DFT results

With r2SCAN meta-GGA, we obtain for Sr2SbBr [P4/mmm] an a of 4.723 Å, a c-axis lattice parameter of 6.465 Å, a mass density of 4.340 g cm⁻³ and a mean nearest-neighbour distance of 3.232 Å. With r2SCAN meta-GGA, we obtain for WRh3 intermetallic [Pm-3m] a theoretical bandgap of 0.00 eV. With DFT (PBEsol), we obtain for ZrRh2Cu intermetallic [P4/mmm] a ρ(300 K) of 20.6 μΩ-cm. With revTPSS, we obtain for Au2S2IBr [P1] (remark: doubtful: it includes the strain energy of another functional's geometry) an E_mix (ref. AuSBr and AuSI, both P-1) of -2.526 meV atom⁻¹. With HSE06 hybrid DFT, we obtain for K2CaCdSb2 [P-4m2] (+2.4% uniaxial strain along [100]) a theoretical bandgap of 1.21 eV. Calculations on Hf2GeSiO8 [Cmm2] with MACE-MPA-0 (machine-learned potential) yield a formation energy per atom of -2.90 eV/atom. With HSE06 hybrid DFT, we obtain for tungsten ruthenium nitride (WRuN) [C2/m] a DOS near E_F (about ±0.2 eV) of 0.423 states/eV per atom. Calculations on MgScCu4 intermetallic [F-43m] (using the MgYCu4 cell parameters) with MS-B86bl yield a DOS near E_F (about ±0.2 eV) of 0.518 states/eV per atom. With DFT (PBEsol), we obtain for Sn3SeS2 [C2/m] a cell volume per atom of 24.5 Å³ per atom. Calculations on ZnAlAsSe [R3m] with PET-OMat-S (machine-learned potential) yield a lowest zone-center optical phonon frequency (negative if imaginary) of 63.17 cm^-1, an average κ_L at 300 K of 15.22 W m⁻¹ K⁻¹, a κ_L (⊥ c, 300 K) of 15.60 W m⁻¹ K⁻¹, a lattice thermal conductivity in the c direction at 300 K of 14.46 W m⁻¹ K⁻¹ and an isotopically pure lattice thermal conductivity κ_pure at 300 K, averaged over x, y and z of 15.87 W m⁻¹ K⁻¹. With r²SCAN+SOC, we obtain for yttrium bismuth oxide (Y6BiO12) [R-3] (-4.5% (11-20) biaxial strain) a DOS near E_F (about ±0.4 eV) of 0.482 states/eV per atom, a strain-induced change in total energy of 46.77 meV atom⁻¹ and a ⟨σ_∥⟩ (tension positive) of -12.31 GPa. Calculations on Ga3Al2PAs4 [R3m] with PET-OMat-S+D3(BJ) (machine-learned potential) yield a lowest zone-center optical phonon frequency (negative if imaginary) of 43.74 cm^-1. With r2SCAN meta-GGA, we obtain for HfZrPb intermetallic [P4/nmm] a cell volume per atom of 23.5 Å³ per atom. Calculations on zirconium diselenide (ZrSe2) [I-42d] with DD-r²SCANH yield a theoretical lowest direct band-gap energy E_dir of 3.132 eV. Experiment gives ZrSe2 (P-3m1) a smallest direct gap of 1.61 eV. Calculations on ZrMoSe3Te [P3m1] with r²SCAN+rVV10 yield a theoretical bandgap of 0.00 eV. Calculations on Ca2HfZrSbP3 [Pm] (under 1 GPa pressure) with SCAN+rVV10 yield a theoretical bandgap of 0.00 eV.